DFT results

Nb4MoCo3 in No. 123 | PBEsol | volume 14.4 Å³/atom
fcc Co | r2SCAN | density of states within about 0.4 eV of the Fermi level 0.776 states/eV per atom | spin polarisation near the Fermi level -68.13 % | largest spin moment on one atom 1.922 μB; vs experimental value: Co (cubic close-packed (fcc), nanocrystalline, Fm-3m): ordered moment = 1.8 μB (film, 21.6 nm, for Co, 300 K, SQUID magnetometry)
WBC in No. 10, superlattice with 1/1 periodicity | vdW-DF3-opt1 (remark: doubtful: it includes the strain energy of another functional's geometry) | formation energy 0.04 eV/atom
Ti2CuAl2 in No. 107 | GAM | calculated band gap 0.00 eV
BaSnN2 in No. 122 | PET-OMat-S (machine-learned potential) | volume 19.3 Å³/atom
SnGeSi2C2 in No. 25, superlattice with 2/2 periodicity | HSE06 | density of states within about 0.4 eV of the Fermi level 0.119 states/eV per atom
BaMg2CuIn in No. 107 | HSE06 (remark: doubtful: it includes the strain energy of another functional's geometry) | formation energy -0.18 eV/atom
NbVTe4 in No. 164, superlattice with 1/1 periodicity | HSE06+D3(BJ) | net magnetic moment 0.29 μB/atom
TaNbGaC in Pc, 2 + 2 superlattice | r2SCAN | formation energy -0.62 eV/atom
NbTaCo3Ir in No. 160 | r²SCAN+rVV10 | net magnetic moment 0.82 μB/atom
Pd2AlCu in No. 51, superlattice with 4/4 periodicity | HSE06 | formation energy -0.69 eV/atom
TaPdPtNi in No. 129, superlattice with 1/1 periodicity | r²SCAN+rVV10 | volume 14.3 Å³/atom